| compound | space group | case | lab value | functional | remark | result |
|---|---|---|---|---|---|---|
| AuAgCl6 | P312 | at 1.5 GPa | - | hybrid DFT (HSE06) | - | lattice constant a 6.107 Å; lattice constant c 5.818 Å; density 4.573 g/cm³; mean distance to the nearest neighbour 2.373 Å; shortest distance from Ag to its first shell of neighbours 2.664 Å; longest distance from Ag to its first shell of neighbours 2.664 Å |
| TcOF4 | C2/c | - | - | r2SCAN+rVV10 | doubtful: two programs disagree under rVV10 | energy of formation -2.1 eV per atom |
| Pb1 Pd5 Sn1 | P4/mmm | - | - | DFT (r2SCAN) | - | density 11.35 g/cm³; mean distance to the nearest neighbour 2.779 Å; lattice constant a 4.052 Å; lattice constant c 7.644 Å; mean distance from the Pb site to its 8 nearest neighbours 2.771 Å |
| Fe9 Ge1 | C2/m | +1.6% uniaxial strain along [001] | - | DFT (PBEsol) | - | spin polarisation near the Fermi level -6.11 %; largest spin moment on one atom 2.416 μB; energy relative to the unstrained cell 2.908 meV/atom; uniaxial stress, positive in tension 4.910 GPa |
| W | Pm-3n | - | a = 5.051 Å (β-W (A15)), density = 19.1 g/cm³ (β (A15, Cr3Si type), pycnometric) | DFT (r2SCAN) | - | lattice constant a 5.053 Å; density 18.92 g/cm³; mean distance to the nearest neighbour 2.601 Å; shortest distance from W to another atom 2.527 Å |
| Au3 In3 Ni2 Pd4 | P3m1 | - | - | DFT (r2SCAN) | - | density of states within about 0.4 eV of the Fermi level 0.527 states/eV per atom |
| Mg2 O3 Te2 Zn3 | P1 | - | - | hybrid DFT (HSE06) | - | computed smallest direct gap 1.709 eV |
| S5 Se2 Te1 Zn8 | P3m1 | +1.5% biaxial strain in the (0001) plane, other dimensions held | - | DFT (r2SCAN) | - | computed band gap 0.7 eV |
| GeSn3TeSe3 | Imma | Imma order with 42% unlike pairs | - | DFT (r2SCAN) | - | volume 27 Å³ per atom |
| Co1 Cu2 Ni4 | C2/m | - | - | DFT (PBEsol) | - | density of states within about 0.2 eV of the Fermi level 1.174 states/eV per atom; spin polarisation near the Fermi level -68.88 %; shear modulus (Hill average) 93.24 GPa; Young's modulus (Hill average) 244.0 GPa; largest spin moment on one atom 1.710 μB; Poisson's ratio (Hill average) 0.308 |
| Hf1 Pd8 | I4/mmm | - | - | DFT (r2SCAN) | - | volume 15 Å³ per atom |
| C4H6I2N2Zn | Cmcm | - | volume = 17.37 Å³/atom (220 K, diffraction) | rVV10 | - | volume 17 Å³ per atom |
| Hf1 Pb1 S3 | R3c | - | - | DFT (PBEsol) | - | hole mass (harmonic mean over directions) 0.606 m_e |
| TiMo2TaSi4 | Pmm2 | +2.4% biaxial strain in the (100) plane | - | vdW-DF3-opt1 | - | computed band gap 0.0 eV |
| Br1 Cl4 Cs2 I1 Rh1 | I4mm | - | - | MACE-MPA-0 (machine-learned potential) | doubtful: it relaxed to a cell whose proportions differ from the given one's by over 8% | bulk modulus 9 GPa |
| Ag2 Al1 Ga1 Ge1 O6 | C2 | - | - | DFT (r2SCAN) | - | onset of strong absorption (10 per μm) 4.335 eV; reflectance at 589 nm 11.98 %; refractive index at 589 nm 2.059; extinction coefficient at 589 nm 0.001; refractive index at 193 nm 1.695; extinction coefficient at 193 nm 0.984 |
| As6 Au8 Ba4 Bi1 Sn1 | I-42m | - | - | DFT (r2SCAN) | - | density 9.908 g/cm³; mean distance to the nearest neighbour 2.823 Å; lattice constant a 6.668 Å; lattice constant c 21.88 Å; mean distance from the Au site to its first shell of neighbours 2.749 Å |
| Cd3 S3 Sn1 Te1 | Amm2 | on the lattice of Pb3SnS3Te | - | DFT (LDA) | - | density of states within about 0.2 eV of the Fermi level 0.078 states/eV per atom |
| Sn1 Ta1 W2 | Ama2 | - | - | N12 | - | volume 17 Å³ per atom |
| Ca2 F1 O3 Sc1 | P4/nmm | - | - | DFT (r2SCAN) | - | mean electron mass 0.51 electron masses |
| Hg4 Mg3 Se7 | R3m | - | - | DFT (LDA) | doubtful: it includes the strain energy of another functional's geometry | energy of formation -0.6 eV per atom |
| Ba2Au3Ge | Imm2 | - | - | DFT (r2SCAN) | - | volume 29 Å³ per atom |
| Mo13 V3 | Amm2 | - | - | DFT (PBEsol) | - | density of states within about 0.4 eV of the Fermi level 0.570 states/eV per atom |
| Al6 Mo1 Ti1 | C2/m | - | - | DFT (r2SCAN) | - | density 4.193 g/cm³; mean distance to the nearest neighbour 2.679 Å; lattice constant a 9.231 Å; lattice constant b 3.775 Å; lattice constant c 7.623 Å; β of the conventional cell 114.3 ° |